Computed values

crystal & symmetry & system & experiment & functional & remark & result \\
\hline
cubic ordered MgSe₀.₇₅S₀.₂₅ & Pm3̄m, No. 221 & shear strain of +2.4% between the [001] and [110] directions & - & LDA (VWN) & - & calculated min. direct gap 1.624 eV \\
In5GaNAs5 & Cm & - & - & MACE-MPA-0 (machine-learned potential) & - & G_VRH 22.78 GPa; modulus of elasticity (Hill average) 60.25 GPa; Poisson's ratio (Voigt–Reuss–Hill average) 0.322; Vickers hardness H_V from an empirical formula 3.440 GPa; polycrystalline P-wave velocity 3.975 km s⁻¹; isotropic aggregate V_S 2.036 km s⁻¹ \\
tetragonal RbCsFCl & P4mm, No. 99 & - & - & vdW-DF-cx & - & frequency of the lowest Γ-point optical mode (negative values denote imaginary frequencies) 26.23 cm-1 \\
wurtzite gallium(III) nitride & P6₃mc, No. 186 & +2.4% biaxial strain parallel to (112̄0) & unstrained GaN (P63mc): volume 11.52 Å³/atom (diffraction) & DFT-r2SCAN & - & volume per atom 11.8 Å3/atom \\
rhombohedral ordered Cd₀.₅Zn₀.₅Se & R3m, No. 160 & - & - & PBEsol+U & - & volume per atom 25.2 Å3/atom \\
trigonal Sn₆Ni₂Co & P3̄m1, No. 164 & - & - & DFT-PBE & - & formation enthalpy -0.14 eV per atom \\
Co3Cu4Pt & P3m1 & - & - & DFT-PBEsol & - & net magnetic moment μ 0.60 μ_B/atom \\
Sc2InGaO6 & R3 & - & - & SevenNet-l3i5 (machine-learned potential) & without LO-TO splitting & maximum zone-center phonon frequency (no LO-TO splitting) 616 cm-1 \\
NaLi5As2 & P3m1 & - & - & AM05 & - & hole effective mass m_h* harmonically averaged over directions 0.441 m_e \\
LiAg3O2 & Ibam & +1% biaxial strain in the (001) plane & LiAg3O2 (Ibam): a = 5.974, b = 9.945, c = 5.694 Å (diffraction, on the paper's own axes); unstrained LiAg3O2 (Ibam): density 7.04 g/cm³ & DFT-PBE & - & lattice constant a 6.126 angstrom; b-axis length 10.11 angstrom; lattice constant c 5.696 angstrom; density ρ 6.830 g/cm3; mean nearest-neighbour distance 2.107 angstrom; shortest O–neighbor distance in the first coordination shell 2.062 angstrom \\
rhombohedral ordered Hf₀.₈Zr₀.₂N & R3̄m, No. 166 & -1% biaxial strain parallel to (0001) & - & DFT-PBEsol & - & strain perpendicular to the (0001) plane 0.901 % \\
orthorhombic CoVSi & Pnma, No. 62 & +1% biaxial strain parallel to (001) & - & DFT-PBEsol & - & calculated band gap 0.00 eV \\
trigonal GaIn₃Te₂Se₂ & P3m1, No. 156 & uniaxial [11̄00] strain of -1% & - & r2SCAN+D3(BJ) & - & average lateral strain 0.266 % \\
orthorhombic Hf₂SrPbO₆ & Pmm2, No. 25 & shear strain of +1.5% between the [010] and [100] directions & - & DFT-PBE & doubtful & effective mass of electrons 1.07 m_e \\
rhombohedral GaYO₃ & R3c, No. 161 & - & - & DFT-PBE & - & calculated min. direct gap 3.561 eV \\
InGa3Al2P6 & R3 & -1% uniaxial strain along [1-100] & - & PET-MAD-S 1.6+D3(BJ) (machine-learned potential) & - & volume per atom 20.8 Å3/atom \\